| Crystal | Space group | Case | Functional | Remark | Result | expt. |
|---|---|---|---|---|---|---|
| AuCo₃Sb₁₂ | No. 148 | neutral Co on the Sb site (Co_Sb) (next to 2 Co), 32-atom host supercell, chemical potentials taken from the elemental phases | r2SCAN+rVV10 | doubtful: it includes the strain energy of another functional's geometry | formation enthalpy 1.90 eV | - |
| Cu₂Au₃ | No. 12 | - | PBEsol | - | E_form -0.03 eV atom⁻¹ | - |
| Pt₅Rh₅Nb₂(100) surface | No. 12 | 15.6 Å slab | r2SCAN | - | specific surface energy 2.38 J m⁻² | - |
| Al₄Pt₂Co(101̄1) surface | No. 166 | 10.7 Å slab | PBEsol | - | calculated VBM–CBM gap 0.00 eV | - |
| Bi₂CuTi₄(101) surface | No. 140 | 10.9 Å slab | r2SCAN | - | specific surface energy 1.44 J m⁻² | - |
| Mo₂TiWS₈ | No. 25 | neutral S vacancy defect (Vac_S) (next to 2 Mo and 1 W), 24-atom host supercell, chemical potentials taken from the elemental phases | vdW-DF-cx | doubtful: it includes the strain energy of another functional's geometry | formation enthalpy 3.95 eV | - |
| Ti₂WHfO₈ | - | (100) film, film thickness ca. 10 Å, Miller indices {100} in the underlying tetragonal lattice, S substitution at the outermost O positions | r2SCAN | - | ionization potential 5.72 eV | - |
| MnP-type WP(010) surface | - | 9.7 Å slab | HSE06 | - | mean density of states in a window of roughly ±0.2 eV centred on EF 0.360 states/eV per atom | - |
| Al₃Ga₂N₂P₃ | No. 1 | neutral Ga vacancy defect (Vac_Ga) (next to 3 N and 1 P), cell size N_atoms = 30 | HSE06 | doubtful: the moment doesn't fit the electron count, so bands are partly filled on this k-mesh | calculated largest energy gap near the Fermi level 0.826 eV; calculated highest occupied to lowest unoccupied eigenvalue gap 0.000 eV; total magnetization of the cell 1.846 μ_B; maximum spin magnetic moment on a single atom 0.411 μ_B | - |
| Sn4GeTe5 | R-3m | - | PBEsol | - | cell volume per atom 30.0 A^3/atom | - |
| Cu₂Y₂O₅(010) surface | No. 12 | 5.8 Å slab | HSE06 | - | calculated min. direct gap 0.556 eV | - |
| PbAgCsF₆ | No. 149 | - | HSE06 | - | lattice parameter a 6.242 Å; unit-cell parameter c 6.187 Å | - |
| Y₃Si | - | (010) film, around 14 angstroms thick, outermost yttrium swapped out for lutetium | r2SCAN | - | E_vac − EF 3.20 eV | - |
| HfGa₂CdO₆(112̄0) surface | No. 164 | 6.8 Å slab | HISS | - | electron affinity χ 3.00 eV | - |
| AgK₃H₄ | No. 44 | - | r2SCAN | - | cell volume per atom 19.5 A^3/atom | - |
| Be3ZnSe4 | P-43m | Bi substituting for Se, 1 in 32 | HSE06 | - | substitutional energy 3.83 eV | - |
| NiIrMo₂Ge₂ | No. 115 | - | HSE06 | - | calculated VBM–CBM gap 0.00 eV | - |
| CuAgScY(110) surface | No. 99 | 11.9 Å slab | LDA | - | mean density of states in a window of roughly ±0.2 eV centred on EF 0.842 states/eV per atom | - |
| GaInP₂(112̄0) surface | No. 166 | 9.9 Å slab | r2SCAN+rVV10 | - | electron affinity χ 4.15 eV | - |
| ScNiAl2 | Cmcm | (001) surface, 16.6 Å film | GAM | - | E_vac − EF 3.86 eV | - |
| GaAuSe₂(101) surface | No. 121 | 5.1 Å slab | HSE06 | - | average nearest-neighbor distance 2.362 Å; vertical distance between the film's topmost and bottommost nuclei 4.363 Å; shortest interatomic distance 2.289 Å | - |
| Nb₂CuO₆(100) surface | No. 2 | 7.3 Å slab | r2SCAN | not the ground state | maximum spin magnetic moment on a single atom 0.680 μ_B | - |
| Zn₅CdS₂Se₄ | No. 1 | Se-site As (As_Se) (site 2 of 4), on 1 of 8 sublattice sites | LDA | doubtful | total magnetization of the cell 0.001 μ_B; maximum spin magnetic moment on a single atom 0.000 μ_B | - |
| TiS₅ | No. 63 | - | r2SCAN | doubtful: it includes the strain energy of another functional's geometry | E_form -0.68 eV atom⁻¹ | - |
| Mo2Re2S5Se3 | Pm | - | r2SCAN+D3(BJ) | - | mean interatomic distance between selenium and its 3 nearest neighbouring atoms 2.534 Å | - |
| In₄Pd₅Hf(110) surface | No. 123 | 9.4 Å slab | r2SCAN | - | specific surface energy 0.97 J m⁻² | - |
| AgGaTe2 | R3m | (11-20) surface, 6.7 Å film | HISS+SOC | - | calculated min. direct gap 1.180 eV | bulk AgGaTe2 (I-42d): band gap = 1.32 eV |
| In₄ScN₅(010) surface | No. 8 | 7.0 Å slab | optB88-vdW | - | calculated min. direct gap 0.801 eV | - |
| ScCaB₄(112̄0) surface | No. 191 | 7.9 Å slab | HSE06 | - | calculated VBM–CBM gap 0.00 eV | - |
| GaCoGe(110) surface | No. 216 | 9.8 Å slab | HSE06 | - | calculated VBM–CBM gap 0.00 eV | - |
| AlNb₃C | No. 63 | neutral C vacancy defect (Vac_C), 30-atom host supercell, chemical potentials taken from the elemental phases | PET-OMAD-S (machine-learned potential) | - | formation enthalpy 2.75 eV | - |
| Be₂GeSiAsP₃ | No. 1 | - | HSE06 | - | calculated VBM–CBM gap 1.46 eV | - |